We ran r2SCANh on Pb2Sn2Te5Zn [P3m1, no. 156] and found that its calculated smallest direct gap is 1.179 eV. When GaIr3V2 [P4/mmm, no. 123] is calculated with PBEsol (remark: without LO-TO splitting), the top optical phonon is 320 cm-1. When ordered InP0.75As0.25 [P3m1, no. 156] is calculated with PBEsol+D3, the mean electron mass is 0.04 m_e. When Mg4S3Se2Zn [R3m, no. 160] is calculated with PBEsol, the energy of formation is -1.22 eV/atom. When Al2Ga2NP3 [P3m1, no. 156] is calculated with r²SCAN (remark: without LO-TO splitting), the top optical phonon is 702 cm-1. We ran PET-OMAD-S (machine-learned potential) on WVSiGe [Pmm2] and found that its bulk modulus is 191 GPa. In experiments on unstrained Pt2Si (I4/mmm), the volume is 15.49 Å³/atom (diffraction). When tetragonal diplatinum silicide ((100) biaxial strain, ε = -1.2%) is calculated with PBEsol, the volume is 15.2 Å³/atom. We ran PET-MAD-S 1.6 (machine-learned potential) on AsF4K [C2, no. 5] ((001) biaxial strain, ε = +1.5%) and found that its volume is 17.2 Å³/atom. We ran PET-OMat-S (machine-learned potential) on In4GaP3Bi2 [Imm2] and found that its volume is 30.2 Å³/atom. When LiPtZn [I4mm, no. 107] is calculated with HSE06, the energy of formation is -0.56 eV/atom. When LiNaSe3Zr [C2/m, no. 12] ((001) biaxial strain, ε = -1.6%) is calculated with DD-RSH-CAM, the calculated band gap is 2.03 eV. We ran LDA on Cu2LaSi3 [P6/mmm, no. 191] (remark: without LO-TO splitting) and found that its top optical phonon is 360 cm-1. We ran PET-MAD-S 1.6 (machine-learned potential) on Cu2Mg3 [P-3m1, no. 164] and found that its elastic constant C44 is 31.54 GPa, its Poisson's ratio (Hill average) is 0.317, its longitudinal speed of sound in a polycrystal is 4.908 km/s, its transverse speed of sound in a polycrystal is 2.538 km/s and its elastic Debye temperature is 323.3 K. As measured, GaAs (F-43m) has a volume of 22.59 Å³/atom (diffraction). We ran r²SCAN on SC16 gallium monoarsenide and found that its volume is 21.1 Å³/atom. When KLiSnS2 [C2/m] is calculated with optB88-vdW, the volume is 26.8 Å³/atom. Experimentally, AlH3 (Pnnm) has a volume of 9.52 Å³/atom (293 K, diffraction). When AlH3 (aluminum trihydride) [Immm, no. 71] is calculated with r2SCAN+D3(BJ), the volume is 8.7 Å³/atom. We ran WC on Na2Li2SSe [P4mm] and found that its calculated smallest direct gap is 2.645 eV. When Al3LaPt4 [R-3m, no. 166] is calculated with optB88-vdW, the density of states within about 0.2 eV of the Fermi level is 0.279 states/eV per atom. As measured, BaMgGe (P4/nmm) has a volume of 28.42 Å³/atom (diffraction). When BaMgGe [Pnma] is calculated with r²SCAN, the volume is 28.4 Å³/atom. We ran HSE06 on ω-titanium (remark: doubtful: the average over energy may be far from the value at the Fermi level itself, and can even change the other way) and found that its density of states within about 0.2 eV of the Fermi level is 0.421 states/eV per atom. When Mg2Ni3PdAl2 [I4mm] is calculated with PET-OMat-S (machine-learned potential), the energy of formation is -0.53 eV/atom. When Al2KNaSi2 [P4mm, no. 99] is calculated with PET-OMat-S (machine-learned potential), the bulk modulus is 27 GPa. When Pb2S3SeSn2 [R-3m, no. 166] is calculated with r²SCAN, the energy of formation is -0.55 eV/atom. When RbGeH2 [C2] is calculated with r2SCAN+SOC, the mean electron mass is 0.43 m_e. When ordered Mg0.5Zn0.5O [Pmmn, no. 59] (pressurized to 12 GPa) is calculated with r²SCAN, the volume is 9.0 Å³/atom. When HfN2Zn [I41/amd, no. 141] is calculated with r²SCAN (remark: doubtful), the mean electron mass is 0.39 m_e. When Li2MnSe4Sn [I-4, no. 82] is calculated with BLYP (remark: doubtful: it includes the strain energy of another functional's geometry), the energy of formation is -0.83 eV/atom. We ran PBEsol+U+D3(BJ)-ATM on O8Zn6Zr [Fm-3m, no. 225] and found that its elastic constant C44 is 79.62 GPa, its Poisson's ratio (Hill average) is 0.314, its longitudinal speed of sound in a polycrystal is 6.181 km/s, its transverse speed of sound in a polycrystal is 3.218 km/s and its elastic Debye temperature is 489.3 K. When As2Ga5P2Sb [R3m, no. 160] ((10-10) biaxial strain, ε = -0.5%) is calculated with PBEsol, the energy relative to the unstrained cell is 0.407 meV/atom and the mean in-plane stress, positive in tension is -0.647 GPa. When Ir4Bi4TeSe3 [R3] is calculated with r²SCAN, the hole mass (harmonic mean over directions) is 0.316 m_e. We ran r²SCAN on WAl [P-1] and found that its volume is 15.2 Å³/atom. We ran mBEEF on CdSnAs2 (cadmium tin diarsenide) [P-4m2, no. 115] ((001) biaxial strain, ε = +1.2%) and found that its energy relative to the unstrained cell is 1.384 meV/atom and its mean in-plane stress, positive in tension is 0.827 GPa.